Computed values

Calculations on BiBO3 [R3m] with HSE06 yield a theoretical band gap of 4.44 eV.
Calculations on Ca4AsCl5 [R-3m] with HSE06 yield a theoretical band gap of 3.12 eV.
With HSE06, we obtain for NaCsSe [P4/nmm] a theoretical band gap of 3.11 eV.
Calculations on VMoO6H [P1] with an optimally tuned hybrid with spin-orbit coupling yield a theoretical band gap of 3.27 eV.
With r2SCAN+rVV10, we obtain for SrAlSnH [P3m1] a theoretical band gap of 0.87 eV.
With HSE06, we obtain for GeClF [P21/c] a theoretical band gap of 4.59 eV.
With HSE06+D3, we obtain for Ga2Te5N2H4 [P1] a theoretical band gap of 1.78 eV.
With r2SCAN, we obtain for LiSm [Pm-3m] (remark: 4f levels left out) a theoretical band gap of 0.00 eV.
With HSE06, we obtain for NbCuF6 [R-3] a theoretical band gap of 1.93 eV.
With HSE06, we obtain for SbCOI3 [P4mm] a theoretical band gap of 0.45 eV.
In experiments on TaBaO2N (cubic perovskite, Pm-3m), the band gap is 1.8 eV (powder, diffuse reflectance). Calculations on TaBaO2N [Cc] with HSE06 yield a theoretical band gap of 2.47 eV.
With HSE06, we obtain for LaSrLiSe3 [Imm2] a theoretical band gap of 2.67 eV.
Calculations on Ag2Te3 [C2] with DD-r2SCANH with spin-orbit coupling yield a theoretical band gap of 0.69 eV.
Calculations on Y2SrTe4 [P2/m] with HSE06 yield a theoretical band gap of 1.34 eV.
Calculations on LiKO [P4/nmm] with r2SCAN+U yield a theoretical band gap of 2.36 eV.
Calculations on MgCu2GeSe4 [Pmn21] with HSE06 yield a theoretical band gap of 1.37 eV.
With HSE06, we obtain for T2-Al2MgC2 [P-3m1] a theoretical band gap of 2.49 eV.
Calculations on SrGeSeS [P21] with HSE06 yield a theoretical band gap of 2.23 eV.
Calculations on Ta2H7SiAs3O18 [Pc] with GW (G₀W₀@r2SCAN) yield a theoretical band gap of 6.57 eV.
With r2SCAN+U, we obtain for MnLi2Br6 [P-31m] a theoretical band gap of 0.00 eV.
Calculations on Lu3As2Te [Immm] with r2SCAN+rVV10 yield a theoretical band gap of 0.00 eV.
Calculations on PdSrH2F [P4/mmm] with r2SCAN yield a theoretical band gap of 0.00 eV.
With r2SCAN, we obtain for Nb3Ba4LiO12 [R3m] a theoretical band gap of 3.48 eV.
Calculations on Ge2TeSe [Cm] with rev-vdW-DF2 yield a theoretical band gap of 0.57 eV.
Calculations on Ta2MgK2O7 [R-3m] with HSE06 yield a theoretical band gap of 5.06 eV.
With r2SCAN, we obtain for Ba2Na2TeF4 [Cmmm] a theoretical band gap of 3.14 eV.
With r2SCAN, we obtain for GaPt7 [Fm-3m] a theoretical band gap of 0.00 eV.
With HSE06, we obtain for ThPb2Se4 [I-42d] a theoretical band gap of 1.98 eV.
With DD-RSH-CAM with spin-orbit coupling, we obtain for NaRbI2 [R-3m] a theoretical band gap of 5.98 eV.
Calculations on Cl2OF4 [C2] with vdW-DF3-opt2 yield a theoretical band gap of 2.08 eV.
With HSE06, we obtain for In2RbBrCl2 [Immm] a theoretical band gap of 2.97 eV.
With r2SCAN, we obtain for Ag2Cs3Ge2Cl9 [Cm] a theoretical band gap of 1.70 eV.